Simulation summary

Crystal	Space group	Case	Method	Remark	Result	experiment
GeSi5	P-3m1, #164	under uniaxial strain of -1% in the [0001] direction	LDA	doubtful: the gap is so narrow that the bands may be inverted	mean electron effective mass 0.27 m_e	-
Hf	Pm-3n, #223	-	PBEsol	-	volume 21.4 Å³/atom	Hf (P63/mmc): volume = 22.38 Å³/atom (diffraction)
BaBi2O4	Fd-3m, #227	-	MACE-MPA-0 (machine-learned potential)	-	longitudinal speed of sound in a polycrystal 4.109 km/s; transverse speed of sound in a polycrystal 1.908 km/s; elastic Debye temperature 234.9 K	-
MgVIr4Ga2	P4/mmm	-	MACE-MPA-0 (machine-learned potential)	-	lowest optical phonon at the zone centre (negative if imaginary) 72.31 cm⁻¹	-